Formula  Symmetry  Case  Functional  Remark  Result  expt.
Ag7 Ga1  #69  -  MACE-MPA-0 (machine-learned potential)  -  bulk modulus K 76 GPa  -
Ba1 Bi1 O3  #221  at 4 GPa  r²SCAN  -  theoretical E_gap 0.00 eV  -
Hf2 S1  #194  -  BLYP  doubtful  average DOS within approximately ±0.2 eV of the Fermi level 0.462 states/eV per atom  -
Al4 B1 In1 P6  #8  -  WC  -  theoretical E_gap 0.76 eV  -
Ga7 In1 Se5 Te3  #156  -1.5% (0001) biaxial strain  r2SCAN+D3(BJ)  -  theoretical E_gap 0.52 eV  -
TiCr5Ga2  P-4m2  -  r²SCAN  -  formation energy 0.09 eV per atom  -
CsScS2  P63/mmc  -  HSE06+BSE  -  lowest direct exciton binding energy 0.574 eV; lowest optically allowed excitonic transition energy 2.988 eV; BSE refractive index at 589 nm 2.630  -
Al6 Cu1 Ru2  #15  -1.5% [010] uniaxial strain, lateral dimensions fixed  r²SCAN  -  average DOS within approximately ±0.4 eV of the Fermi level 0.443 states/eV per atom; energy relative to the unstrained structure 1.862 meV per atom; uniaxial stress (+ tensile, − compressive) -2.344 GPa  -
C2 Lu1 Ni1  #129  -  r2SCAN+rVV10  -  volume 10.8 Å^3/atom  -
AlB2N3  C2/m  at 0.5 GPa  r2SCAN+rVV10  -  theoretical smallest direct gap 3.463 eV  -
Pd6 Ta1 Zn1  #123  at 12 GPa  HSE06  -  theoretical E_gap 0.00 eV  -
Al1 Ga1 Np1  #194  -  HISS  -  theoretical E_gap 0.00 eV  -
Co1 Ir2 Mo1  #63  +1.5% equibiaxial strain in (001), other strain components zero  PET-OMAD-S (machine-learned potential)  -  energy relative to the unstrained structure 13.39 meV per atom; average in-plane normal stress (+ tensile, − compressive) 10.43 GPa  -
As2 Fe1 N2 Sn1 Th2  #115  -  PBEsol  -  optical reflectance for 589 nm light 43.23 %; 589 nm refractive index 4.232; imaginary refractive index (589 nm) 1.563; 193 nm refractive index 1.264; imaginary refractive index (193 nm) 2.389  -
Al3 As4 In1  #47  -  PBEsol  -  volume 19.3 Å^3/atom  -
Au1 Cu4 Ir1  #47  -  r²SCAN  -  formation energy 0.07 eV per atom  -
Fr3YLu2S6  C2/m  at 4 GPa  DD-r2SCANH  -  theoretical smallest direct gap 3.942 eV  -
Cs2Cu2ZrTe4  C222  -2.25% biaxial strain in the (001) plane, other dimensions held  PET-OMat-S (machine-learned potential)  -  energy relative to the unstrained structure 5.686 meV per atom; average in-plane normal stress (+ tensile, − compressive) -1.249 GPa  -
C₅H₅ClIAs  #11  -  PBEsol+D3(BJ)  -  volume 14.9 Å^3/atom  -
Ag1 Hf2 Pd3  #99  -  r²SCAN  -  lattice parameter along the a axis 3.435 Å; unit-cell parameter c 8.714 Å; density ρ 12.66 g/cc; average distance from each atom to its closest neighbor 2.784 Å  -
Hf3Nb3Pt2  Pmm2  -3% uniaxial strain along [010]  PET-OMAD-S (machine-learned potential)  -  energy relative to the unstrained structure 12.78 meV per atom; uniaxial stress (+ tensile, − compressive) -7.763 GPa  -
Ag4 Be2 Ge1 Si1 Te8  #38  -  LDA  -  theoretical E_gap 0.00 eV  -
Mg1 Mn1 Ru2  #166  -  PBEsol+DMFT  -  max. long-lived d moment (PM state) 2.696 Bohr magnetons; max. d-shell μ_inst 3.088 Bohr magnetons  -
Al5 Co1 Cu2 Ni2  #99  -  HSE06  -  total magnetic moment per atom 0.12 μB per atom  -
Cu6 Mo1 O8  #200  uniaxially strained by -1.2% along [110]  SevenNet-0 (machine-learned potential)  -  energy relative to the unstrained structure 0.110 meV per atom; uniaxial stress (+ tensile, − compressive) -0.288 GPa  -
Ru8 Ta1  #139  -  LDA  -  average DOS within approximately ±0.2 eV of the Fermi level 1.144 states/eV per atom  -
Cd4 S3 Se3 Sn2  #8  -  r²SCAN  -  formation energy -0.59 eV per atom  -
Hf1 N4 Ti2 V1  #160  +1.5% (0001) biaxial strain  r²SCAN  -  theoretical E_gap 0.00 eV  -
Pb2MgZnTe4  Pm  -  TASK  -  hole effective mass (harmonic mean over directions) 0.539 m_0  -
Xe  #229  -  LDA  -  ΔE vs. FCC 12.07 meV per atom  -
C₃₂H₂₆N₂O₄  #2  -  r2SCAN+D3(BJ)  doubtful: the cell isn't fully relaxed  volume 8.6 Å^3/atom  volume = 8.84 Å³/atom (150 K, diffraction)
Cr1 Rh5  #123  -  LDA  -  average DOS within approximately ±0.2 eV of the Fermi level 1.168 states/eV per atom  -